Calculated properties

formula  symmetry  system  method  remark  result  expt.
nickel palladium telluride NiPd3Te4  I-42m  -  r²SCAN+rVV10  -  ΔH_f -0.20 eV atom⁻¹  -
CdBrCl  I4/m  -  r²SCAN+rVV10  -  net magnetic moment μ 0.00 μB/atom  -
magnesium-doped Ga2O3 with a dopant concentration of 10^15.5 cm⁻³, annealed at 750 °C after growth at 750 °C, an anion share of 1 and a hydrogen partial pressure of 10^0 bar  -  -  HSE (33% exact exchange) with charged-cell correction  hydrogen from H2 or its compound with the anion, whichever gives it the lower chemical potential  acceptor energy level 1.25 eV  -
(HF)2(HBr)(CH3OH)(CH3SH)  -  -  counterpoise-corrected MP2/CBS with CCSD(T) correction for pairs  -  percentage of the interaction energy beyond two-body terms 32.8 %; binding energy of the most weakly bound molecule 26.8 kJ mol⁻¹  -
vanadium zinc gallium nitride V2ZnGaN  P3m1  spin-unpolarized  DFT-r2SCAN  -  theoretical band gap E_g 0.00 eV  -
cesium potassium rhodium fluoride Cs2KRhF6  Fm-3m  hydrogen at an interstitial site (H_{i})  r²SCAN+rVV10, against HSE06's band edges  -  donor energy level below the bottom of the conduction band 2.21 eV; acceptor CTL w.r.t. VBM 2.77 eV; deepest defect level measured from the nearest band edge 2.21 eV  -
CeThAsTe2  Cmcm  -  DFT-r2SCAN  -  volumetric mass density 7.13 g cm⁻³; E_coh per atom 5.01 eV atom⁻¹  -
HgF2  Fm-3m  -  r²SCAN+rVV10  -  atomic volume 14.1 Å³/atom  volume 14.17 Å³/atom (diffraction)